GGA-PBE run on HfVO4 [I41md] finished: crystallographic density Dx = 7.135 g cm⁻³, mean NN distance = 1.952 Å, a-axis length = 6.677 Å, c lattice constant = 6.126 Å, mean V-site bond distance (CN = 6) = 1.963 Å
revTPSS run on AlN finished: volume = 10.5 Å^3/atom; vs measured: volume = 10.43 Å³/atom (diffraction)
MACE-MPA-0 (machine-learned potential) run on MgCdGaAl3O8 [R3m] (remark: without LO-TO splitting) finished: highest Γ-point phonon frequency = 763 cm^-1
LDA run on Pb2TiSnO6 [Fm-3m], +3% uniaxial strain parallel to [001] finished: computed electronic band gap = 2.28 eV